Relaxed structures from a DFT study of Hf on Ga's site in GaAs (F-43m); neutral

They can include metastable forms, forms that only their symmetry keeps from distorting, and reference structures, such as a clean host or a free molecule. Many lattices were held, and may come from another functional.

A supercell with the defect (32 As, 31 Ga and 1 Hf atoms, net moment 1 μB), relaxed in r2SCAN:
64
Lattice="0 11.3437 0 -11.3437 0 0 0 0 11.3437" pbc="T T T"
Ga -2.867 2.853 0.002
Ga -5.672 5.669 0
Ga 0 5.668 0
Ga -8.477 8.485 0.003
Ga -5.672 11.341 0
Hf 0 11.341 0
As -4.26 1.414 1.424
As -1.416 4.246 1.415
As -7.077 4.262 1.422
As -9.928 7.091 1.415
As -4.266 7.076 1.422
As -7.083 9.924 1.424
As -9.855 1.472 1.488
As -1.488 9.865 1.488
Ga -5.667 2.837 2.839
Ga -8.512 5.67 2.831
Ga -2.831 5.668 2.831
Ga -5.676 8.501 2.839
Ga -8.469 0.007 2.874
Ga -0.006 2.853 2.865
Ga -11.337 8.485 2.865
Ga -2.874 11.331 2.873
As -7.067 1.425 4.276
As -1.424 1.413 4.26
As -9.923 4.261 4.265
As -4.25 4.257 4.252
As -7.093 7.081 4.252
As -1.421 7.077 4.265
As -9.92 9.925 4.26
As -4.276 9.913 4.276
Ga -8.506 2.836 5.676
Ga -2.838 2.836 5.669
Ga -5.672 5.669 5.672
Ga 0 5.669 5.672
Ga -8.505 8.502 5.669
Ga -2.838 8.502 5.676
Ga -5.672 11.341 5.672
Ga 0 11.341 5.672
As -9.92 1.413 7.084
As -4.276 1.425 7.068
As -7.093 4.257 7.092
As -1.421 4.261 7.079
As -9.923 7.077 7.079
As -4.251 7.081 7.092
As -7.068 9.913 7.069
As -1.424 9.925 7.085
Ga -2.875 0.007 8.471
Ga -5.677 2.837 8.505
Ga -11.338 2.853 8.479
Ga -8.513 5.668 8.513
Ga -2.831 5.67 8.513
Ga -5.667 8.501 8.505
Ga -0.006 8.485 8.479
Ga -8.469 11.331 8.471
As -7.083 1.414 9.921
As -1.488 1.472 9.856
As -9.927 4.246 9.93
As -4.267 4.262 9.922
As -7.077 7.076 9.922
As -1.416 7.091 9.93
As -9.856 9.865 9.856
As -4.26 9.924 9.92
Ga -8.477 2.853 11.342
Ga -2.866 8.485 11.341

A supercell with the defect (108 As, 107 Ga and 1 Hf atoms, net moment 1 μB), relaxed in r2SCAN:
216
Lattice="0 17.0155 0 -17.0155 0 0 0 0 17.0155" pbc="T T T"
Ga -11.338 0 0
Ga -5.678 0 0
Hf 0 0 0
Ga -8.508 2.839 0
Ga -2.87 2.856 0.003
Ga -11.333 5.682 -0.002
Ga -5.682 5.682 0.001
Ga 0 5.667 0
Ga -14.18 8.508 0
Ga -8.508 8.508 0
Ga -2.835 8.508 0
Ga -11.333 11.334 0.001
Ga -5.682 11.334 -0.002
Ga 0 11.349 0
Ga -14.145 14.16 0.003
Ga -8.508 14.176 0
As -9.922 1.419 1.419
As -4.265 1.416 1.425
As -1.417 4.246 1.417
As -12.741 4.267 1.422
As -7.093 4.258 1.42
As -15.599 7.087 1.417
As -9.923 7.096 1.42
As -4.252 7.089 1.418
As -12.763 9.926 1.418
As -7.093 9.919 1.42
As -1.417 9.928 1.417
As -4.275 12.749 1.422
As -15.599 12.77 1.417
As -9.923 12.757 1.42
As -12.75 15.599 1.425
As -7.093 15.597 1.419
As -15.523 1.473 1.493
As -1.493 15.543 1.493
Ga -8.508 0 2.839
Ga -11.334 2.837 2.841
Ga -5.677 2.839 2.839
Ga -14.18 5.671 2.835
Ga -8.507 5.676 2.837
Ga -2.834 5.668 2.834
Ga -11.346 8.509 2.836
Ga -5.669 8.507 2.836
Ga 0 8.508 2.835
Ga -14.182 11.348 2.834
Ga -8.508 11.339 2.837
Ga -2.835 11.345 2.835
Ga -11.338 14.177 2.839
Ga -5.681 14.179 2.841
Ga -14.134 0.008 2.882
Ga -0.003 2.856 2.87
Ga -17.012 14.16 2.87
Ga -2.882 17.008 2.882
As -12.727 1.424 4.289
As -7.094 1.42 4.258
As -1.425 1.416 4.265
As -15.594 4.267 4.275
As -9.922 4.259 4.257
As -4.254 4.254 4.254
As -12.763 7.089 4.253
As -7.088 7.092 4.255
As -1.418 7.089 4.252
As -15.598 9.926 4.252
As -9.927 9.923 4.255
As -4.253 9.926 4.253
As -1.422 12.749 4.275
As -12.761 12.761 4.254
As -7.093 12.756 4.257
As -15.591 15.599 4.265
As -9.922 15.595 4.258
As -4.289 15.591 4.289
Ga -5.692 0.003 5.692
Ga 0 0 5.678
Ga -14.174 2.837 5.681
Ga -8.507 2.84 5.674
Ga -2.839 2.839 5.677
Ga -11.343 5.675 5.672
Ga -5.671 5.674 5.671
Ga -0.001 5.682 5.682
Ga -14.179 8.509 5.669
Ga -8.508 8.508 5.672
Ga -2.836 8.507 5.669
Ga -11.344 11.342 5.671
Ga -5.672 11.341 5.672
Ga 0.002 11.334 5.682
Ga -14.176 14.177 5.677
Ga -8.508 14.176 5.674
Ga -2.841 14.179 5.681
Ga -11.323 17.013 5.692
As -15.597 1.419 7.093
As -9.917 1.423 7.099
As -4.258 1.42 7.094
As -12.759 4.259 7.093
As -7.09 4.258 7.09
As -1.42 4.258 7.093
As -15.596 7.096 7.093
As -9.926 7.091 7.09
As -4.255 7.092 7.088
As -12.761 9.923 7.088
As -7.09 9.924 7.09
As -1.42 9.919 7.093
As -15.596 12.757 7.093
As -9.926 12.757 7.09
As -4.257 12.756 7.093
As -12.757 15.595 7.094
As -7.099 15.592 7.099
As -1.419 15.597 7.093
Ga -14.176 0 8.508
Ga -8.508 0 8.508
Ga -2.839 0 8.508
Ga -11.341 2.84 8.508
Ga -5.674 2.84 8.507
Ga 0 2.839 8.508
Ga -14.178 5.676 8.508
Ga -8.508 5.674 8.508
Ga -2.837 5.676 8.507
Ga -11.343 8.508 8.508
Ga -5.672 8.508 8.508
Ga 0 8.508 8.508
Ga -14.178 11.339 8.507
Ga -8.508 11.342 8.508
Ga -2.837 11.339 8.508
Ga -11.341 14.176 8.507
Ga -5.674 14.176 8.508
Ga 0 14.176 8.508
As -12.757 1.42 9.922
As -7.099 1.423 9.917
As -1.419 1.419 9.922
As -15.596 4.258 9.923
As -9.926 4.258 9.926
As -4.257 4.259 9.922
As -12.761 7.092 9.927
As -7.09 7.091 9.926
As -1.42 7.096 9.923
As -15.596 9.919 9.923
As -9.926 9.924 9.926
As -4.255 9.923 9.927
As -12.759 12.756 9.922
As -7.09 12.757 9.926
As -1.42 12.757 9.923
As -15.597 15.597 9.922
As -9.917 15.592 9.917
As -4.258 15.595 9.922
Ga -11.323 0.003 11.323
Ga 0 0 11.338
Ga -14.176 2.839 11.338
Ga -8.508 2.84 11.341
Ga -2.841 2.837 11.334
Ga -11.344 5.674 11.344
Ga -5.672 5.675 11.343
Ga 0.002 5.682 11.333
Ga -14.179 8.507 11.346
Ga -8.508 8.508 11.343
Ga -2.836 8.509 11.346
Ga -11.343 11.341 11.343
Ga -5.671 11.342 11.344
Ga -0.001 11.334 11.333
Ga -14.174 14.179 11.334
Ga -8.507 14.176 11.341
Ga -2.839 14.177 11.338
Ga -5.692 17.013 11.323
As -4.289 1.424 12.727
As -1.422 4.267 12.741
As -15.594 12.749 12.741
As -12.727 15.591 12.727
As -15.591 1.416 12.75
As -9.922 1.42 12.757
As -12.761 4.254 12.761
As -7.093 4.259 12.759
As -15.598 7.089 12.763
As -9.927 7.092 12.761
As -4.253 7.089 12.763
As -12.763 9.926 12.763
As -7.088 9.923 12.761
As -1.418 9.926 12.763
As -9.922 12.756 12.759
As -4.254 12.761 12.761
As -7.094 15.595 12.757
As -1.425 15.599 12.75
Ga -2.882 0.008 14.134
Ga -17.012 2.856 14.145
Ga -0.003 14.16 14.145
Ga -14.134 17.008 14.134
Ga -8.508 0 14.176
Ga -11.338 2.839 14.176
Ga -5.681 2.837 14.174
Ga -14.182 5.668 14.182
Ga -8.508 5.676 14.178
Ga -2.835 5.671 14.18
Ga -11.346 8.507 14.179
Ga -5.669 8.509 14.179
Ga 0 8.508 14.18
Ga -14.18 11.345 14.18
Ga -8.507 11.339 14.178
Ga -2.834 11.348 14.182
Ga -11.334 14.179 14.174
Ga -5.677 14.177 14.176
As -1.493 1.473 15.523
As -15.523 15.543 15.523
As -12.75 1.416 15.591
As -7.093 1.419 15.597
As -15.599 4.246 15.599
As -9.923 4.258 15.596
As -4.275 4.267 15.594
As -12.763 7.089 15.598
As -7.093 7.096 15.596
As -1.417 7.087 15.599
As -15.599 9.928 15.599
As -9.923 9.919 15.596
As -4.252 9.926 15.598
As -12.741 12.749 15.594
As -7.093 12.757 15.596
As -1.417 12.77 15.599
As -9.922 15.597 15.597
As -4.265 15.599 15.591
Ga -14.145 2.856 17.012
Ga -2.87 14.16 17.012

A supercell with the defect (32 As, 31 Ga and 1 Hf atoms, net moment 1 μB), relaxed in HSE06 with r2SCAN's correction to the forces for the k-mesh:
64
Lattice="0 11.3332 0 -11.3332 0 0 0 0 11.3332" pbc="T T T"
Ga -5.667 0.002 0.003
Hf -0.035 0.046 0.025
Ga -8.455 2.871 0
Ga -5.663 5.67 0
Ga 0 5.665 0
As -4.242 1.418 1.41
As -7.06 4.273 1.425
As -1.419 4.257 1.42
As -9.908 7.074 1.414
As -4.264 7.071 1.423
As -7.083 9.914 1.411
As -9.813 1.487 1.485
As -1.482 9.829 1.484
Ga -5.658 2.829 2.828
Ga -8.494 5.671 2.838
Ga -2.837 5.663 2.837
Ga -5.669 8.502 2.832
Ga -11.319 2.865 2.856
Ga -11.326 8.459 2.856
Ga -8.469 11.31 2.869
Ga -2.86 11.328 2.861
As -1.41 1.418 4.241
As -7.071 1.422 4.258
As -4.251 4.246 4.251
As -9.911 4.269 4.264
As -7.079 7.088 4.253
As -1.423 7.072 4.263
As -9.921 9.91 4.257
As -4.268 9.917 4.267
Ga -0.003 0.002 5.667
Ga -8.501 2.831 5.666
Ga -2.828 2.829 5.658
Ga -5.666 5.666 5.667
Ga 0 5.671 5.661
Ga -8.5 8.497 5.672
Ga -2.832 8.502 5.669
Ga -5.677 11.331 5.677
As -9.917 1.418 7.08
As -4.258 1.421 7.071
As -7.079 4.244 7.08
As -1.426 4.275 7.058
As -9.909 7.061 7.069
As -4.253 7.089 7.08
As -7.089 9.92 7.089
As -1.411 9.913 7.084
Ga -5.665 2.831 8.501
Ga -11.331 2.877 8.451
Ga -8.497 5.655 8.497
Ga -2.837 5.672 8.494
Ga -11.317 8.471 8.477
Ga -5.671 8.498 8.501
Ga -8.503 11.33 8.504
Ga -2.869 11.309 8.468
As -1.488 1.497 9.806
As -7.08 1.418 9.917
As -9.915 4.25 9.917
As -4.264 4.27 9.91
As -7.069 7.062 9.908
As -1.414 7.075 9.908
As -9.893 9.852 9.896
As -4.255 9.909 9.922
Ga -2.857 2.867 11.322
Ga -8.476 8.47 11.32
Ga -2.856 8.457 11.329

A supercell with the defect (32 As, 31 Ga and 1 Hf atoms, net moment 1 μB), relaxed in HSE06 with r2SCAN's correction to the forces for the k-mesh:
64
Lattice="0 11.3332 0 -11.3332 0 0 0 0 11.3332" pbc="T T T"
Ga -5.667 0 0
Hf 0 0 0
Ga -2.863 2.857 0.003
Ga -5.667 5.666 0
Ga 0 5.666 0
Ga -8.471 8.476 0.003
As -4.254 1.416 1.42
As -1.415 4.248 1.415
As -7.07 4.262 1.42
As -9.918 7.085 1.415
As -4.263 7.072 1.42
As -7.079 9.918 1.42
As -9.843 1.482 1.489
As -1.489 9.852 1.489
Ga -5.663 2.835 2.835
Ga -8.503 5.668 2.831
Ga -2.831 5.665 2.831
Ga -5.67 8.498 2.835
Ga -8.465 0.006 2.868
Ga -0.003 2.857 2.863
Ga -11.331 8.476 2.863
Ga -2.868 11.327 2.868
As -4.248 4.254 4.248
As -7.085 7.08 4.248
As -7.064 1.425 4.269
As -1.42 1.416 4.254
As -9.912 4.262 4.263
As -1.42 7.072 4.263
As -9.912 9.918 4.254
As -4.269 9.908 4.269
Ga -5.667 0 5.667
Ga 0 0 5.667
Ga -8.499 2.835 5.67
Ga -2.835 2.835 5.663
Ga -5.667 5.666 5.667
Ga 0 5.666 5.667
Ga -8.499 8.498 5.663
Ga -2.835 8.498 5.67
As -9.912 1.416 7.079
As -4.269 1.425 7.064
As -7.085 4.254 7.085
As -1.42 4.262 7.07
As -9.912 7.072 7.07
As -4.248 7.08 7.085
As -7.064 9.908 7.064
As -1.42 9.918 7.079
Ga -2.868 0.006 8.465
Ga -5.67 2.835 8.499
Ga -11.331 2.857 8.471
Ga -8.503 5.665 8.503
Ga -2.831 5.668 8.503
Ga -5.663 8.498 8.499
Ga -0.003 8.476 8.471
Ga -8.465 11.327 8.465
As -1.489 1.482 9.843
As -9.843 9.852 9.843
As -7.079 1.416 9.912
As -9.918 4.248 9.918
As -4.263 4.262 9.912
As -7.07 7.072 9.912
As -1.415 7.085 9.918
As -4.254 9.918 9.912
Ga -8.471 2.857 11.331
Ga -2.863 8.476 11.331

A supercell with the defect (32 As, 31 Ga and 1 Hf atoms, net moment 1 μB), relaxed in PBEsol with r2SCAN's correction to the forces for the k-mesh:
64
Lattice="0 11.3667 0 -11.3667 0 0 0 0 11.3667" pbc="T T T"
Ga -5.684 0.003 0.007
Hf -0.023 0.059 0.036
Ga -11.365 5.682 0.003
As -4.251 1.422 1.408
As -7.089 4.277 1.418
As -1.421 4.27 1.427
As -9.935 7.1 1.409
As -4.277 7.087 1.437
As -7.101 9.943 1.421
As -9.841 1.485 1.515
As -1.476 9.88 1.463
Ga -5.67 2.839 2.822
Ga -8.521 5.69 2.832
Ga -11.345 8.496 2.847
Ga -5.687 8.525 2.849
Ga -0.004 2.878 2.88
Ga -2.839 5.68 2.853
Ga -8.475 11.335 2.899
Ga -2.876 11.363 2.862
As -7.078 1.432 4.275
As -1.423 1.417 4.258
As -9.938 4.288 4.274
As -4.269 4.259 4.26
As -7.106 7.103 4.265
As -1.421 7.108 4.266
As -9.952 9.939 4.275
As -4.277 9.943 4.283
Ga 0 0.006 5.685
Ga -8.52 2.844 5.677
Ga -2.847 2.838 5.674
Ga -5.684 5.682 5.683
Ga -0.005 5.694 5.677
Ga -8.526 8.522 5.691
Ga -2.835 8.527 5.684
Ga -5.689 11.363 5.701
As -9.944 1.426 7.094
As -4.267 1.425 7.104
As -7.101 4.258 7.103
As -1.446 4.296 7.073
As -9.939 7.086 7.099
As -4.268 7.11 7.097
As -7.108 9.943 7.113
As -1.415 9.945 7.105
Ga -5.686 2.841 8.531
Ga -11.364 2.892 8.457
Ga -8.52 5.669 8.527
Ga -2.859 5.688 8.517
Ga -5.687 8.517 8.522
Ga -0.006 8.493 8.507
Ga -2.875 11.33 8.504
Ga -8.535 11.365 8.518
As -1.453 1.474 9.834
As -7.105 1.416 9.944
As -9.954 4.261 9.943
As -4.271 4.269 9.947
As -7.092 7.079 9.941
As -1.427 7.091 9.942
As -9.946 9.899 9.93
As -4.276 9.934 9.956
Ga -8.497 8.508 11.348
Ga -8.49 2.876 11.351
Ga -2.839 2.861 11.35
Ga -5.675 5.683 11.364
Ga -2.875 8.48 11.363

A supercell with the defect (32 As, 31 Ga and 1 Hf atoms, net moment 1 μB), relaxed in PBEsol with r2SCAN's correction to the forces for the k-mesh:
64
Lattice="0 11.3667 0 -11.3667 0 0 0 0 11.3667" pbc="T T T"
Ga -5.684 0 0
Hf 0 0 0
Ga -2.873 2.866 0.013
Ga -5.684 5.683 0
Ga 0 5.683 0
Ga -8.494 8.499 0.013
As -4.269 1.419 1.424
As -7.092 4.272 1.425
As -1.419 4.264 1.419
As -9.947 7.104 1.419
As -4.274 7.095 1.425
As -7.097 9.948 1.424
As -9.886 1.477 1.48
As -1.48 9.89 1.48
Ga -5.679 2.845 2.845
Ga -8.528 5.684 2.84
Ga -2.84 5.682 2.84
Ga -5.688 8.521 2.845
Ga -2.876 0.001 2.876
Ga -0.013 2.866 2.873
Ga -11.355 8.499 2.873
Ga -8.491 11.365 2.876
As -7.086 1.432 4.279
As -1.424 1.419 4.269
As -9.94 4.272 4.274
As -4.261 4.268 4.261
As -7.105 7.099 4.261
As -1.425 7.095 4.274
As -9.941 9.948 4.269
As -4.279 9.936 4.279
Ga -5.684 0 5.684
Ga 0 0 5.684
Ga -8.522 2.845 5.688
Ga -2.845 2.845 5.679
Ga -5.684 5.683 5.684
Ga 0 5.683 5.684
Ga -8.522 8.521 5.679
Ga -2.845 8.521 5.688
As -9.941 1.419 7.097
As -4.279 1.432 7.087
As -7.105 4.268 7.105
As -1.425 4.272 7.092
As -9.94 7.095 7.092
As -4.261 7.099 7.105
As -7.086 9.936 7.087
As -1.424 9.948 7.097
Ga -8.491 0.001 8.491
Ga -5.688 2.845 8.522
Ga -11.355 2.866 8.494
Ga -8.528 5.682 8.528
Ga -2.84 5.684 8.528
Ga -5.679 8.521 8.522
Ga -0.013 8.499 8.494
Ga -2.876 11.365 8.491
As -7.097 1.419 9.941
As -1.48 1.477 9.886
As -9.947 4.264 9.947
As -4.274 4.272 9.94
As -7.092 7.095 9.94
As -1.419 7.104 9.947
As -9.886 9.89 9.886
As -4.269 9.948 9.941
Ga -8.494 2.866 11.354
Ga -2.873 8.499 11.354
